Simulation summary

When Cs2Hg3I8 (Cm) is measured, the volume is 45.23 Å³/atom (294 K, diffraction). When monoclinic Cs₂Hg₃I₈ (cesium mercury iodide) (Cm) is calculated with r2SCAN, the atomic volume is 48.3 Å^3/atom.
Experiment gives BP (F-43m) a volume of 11.68 Å³/atom (diffraction). When zinc-blende BP (F-43m) is calculated with r²SCAN, at 300 K with vibrations, the atomic volume is 11.8 Å^3/atom.
When orthorhombic intermetallic LaAu (Pnma) is calculated with r2SCAN, the atomic volume is 27.6 Å^3/atom.
When ScSI (Pmmn) is calculated with r²SCAN+D4, the atomic volume is 30.0 Å^3/atom.
When SnF4 (I4/mmm) is measured, the volume is 13.01 Å³/atom (diffraction). When tetragonal tin(IV) fluoride (I4/mmm) is calculated with LAK, the atomic volume is 12.8 Å^3/atom.
Measurements on TaV2 (Fd-3m) find a volume of 15.29 Å³/atom (diffraction). We ran rev-vdW-DF2 on C15 TaV₂ (Fd3̄m) and found that its atomic volume is 14.8 Å^3/atom.
Experiment gives Ga2S3 (Cc) a volume of 21.34 Å³/atom (294 K, diffraction). When monoclinic gallium(III) sulfide (Cc) is calculated with BLYP, the atomic volume is 24.6 Å^3/atom.
In the lab, BaGa2Si2O8 (C2/c) shows a volume of 14.66 Å³/atom (diffraction). When BaGa2Si2O8 (C2/c) is calculated with HSE06+D3, the atomic volume is 14.5 Å^3/atom.
When C14 ZrAl2 (P63/mmc) is calculated with r²SCAN-L, the atomic volume is 17.4 Å^3/atom.
When TlInSe2 (I4/mcm) is measured, the volume is 27.90 Å³/atom (diffraction). When tetragonal thallium indium diselenide (I4/mcm) is calculated with PBE, the atomic volume is 29.8 Å^3/atom.
When cubic Ru₂VGe (ruthenium vanadium germanide) (Fm3̄m) is calculated with PBEsol, the atomic volume is 13.2 Å^3/atom.
Measurements on Na2B8O13 (P21/c) find a volume of 10.47 Å³/atom (diffraction). We ran BEEF-vdW on monoclinic disodium octaborate (P2₁/c) and found that its atomic volume is 11.1 Å^3/atom.